1. orthorhombic MgGa₂Te₄ (magnesium gallium telluride) (space group #39): revTPSS volume per atom 32 Å^3/atom
2. tetragonal Ta₂CrOs intermetallic (space group #123): GGA-PBEsol lowest zone-center optical phonon frequency (negative if imaginary) 107.3 cm-1
3. zinc-blende MgSe, [001]–[110] shear strain: +3.38%: mBEEF m_e* 0.24 m₀
4. PbHg3S3Te (space group R3m): r²SCAN crystallographic density D_x 7.111 g/cm³, average nearest-neighbor distance 2.666 Å, unit-cell edge length a 4.269 Å, lattice parameter c 45.84 Å, mean first-shell distance at the Hg site 2.581 Å
5. rhombohedral SrZrO₃ (strontium zirconium oxide) (space group #148): GGA-PBEsol elastic tensor component C33 155.3 GPa, elastic tensor component C44 47.13 GPa, polycrystalline Poisson's ratio ν (Hill average) 0.319, polycrystalline longitudinal sound velocity 6.113 km s⁻¹, polycrystalline transverse sound velocity 3.152 km s⁻¹, Debye temperature Θ_D from the average sound velocity 428.8 K [measured: SrZrO3 (Pnma): Poisson's ratio 0.25]
6. L10 PtMn: HISS volume per atom 15 Å^3/atom [measured: volume 14.66 Å³/atom (diffraction)]
7. Co2V2O7 (space group C2/c): WC largest atomic spin magnetic moment 2.477 μB
8. rhombohedral AuVO₃ (gold vanadium oxide) (space group #148): GGA-PBEsol volume per atom 12 Å^3/atom
9. WFe2Zn (space group P4/mmm): PET-OMat-S (machine-learned potential) (remark: doubtful: it relaxed to a cell whose proportions differ from the given one's by over 8%) volume per atom 13 Å^3/atom
10. 2H-ScCuO2 (space group P63/mmc), +1.5% uniaxial strain along [0001]: MACE-MPA-0 (machine-learned potential) E(ε) − E(0) 2.418 meV per atom, stress along the uniaxial loading direction (positive for tension) 3.896 GPa
11. tetragonal UFe₂Ge₂ (uranium iron germanide) (space group #139), [001] axis strained uniaxially by +1%: SevenNet-0 (machine-learned potential) E(ε) − E(0) 0.517 meV per atom, stress along the uniaxial loading direction (positive for tension) 1.059 GPa
12. RbNiO6I (space group P312), at 6 GPa: PBEsol+U hole effective mass (harmonic mean over directions) 3.684 m₀
13. monoclinic Ni₃AuSn₂Sb (nickel gold tin antimonide) (space group #8): MACE-MPA-0 (machine-learned potential) formation energy per atom -0.2 eV per atom
14. trigonal AlSiSb (space group #156), (112̄0) in-plane biaxial strain of +1.5%: M06-2X computed minimum direct band gap 2.358 eV
15. tetragonal GdScSi (gadolinium scandium silicide) (space group #139), (001) in-plane biaxial strain of +3%: r²SCAN N(E) within ~0.2 eV of E_F 0.440 states/eV per atom, spin polarization near the Fermi level 65.73 %, largest atomic spin magnetic moment 7.015 μB
16. FeRh2Ga3 (space group P4/mmm): r²SCAN elastic tensor component C33 338.8 GPa, elastic tensor component C44 103.8 GPa, polycrystalline Poisson's ratio ν (Hill average) 0.296, polycrystalline longitudinal sound velocity 5.836 km s⁻¹, polycrystalline transverse sound velocity 3.141 km s⁻¹, Debye temperature Θ_D from the average sound velocity 445.7 K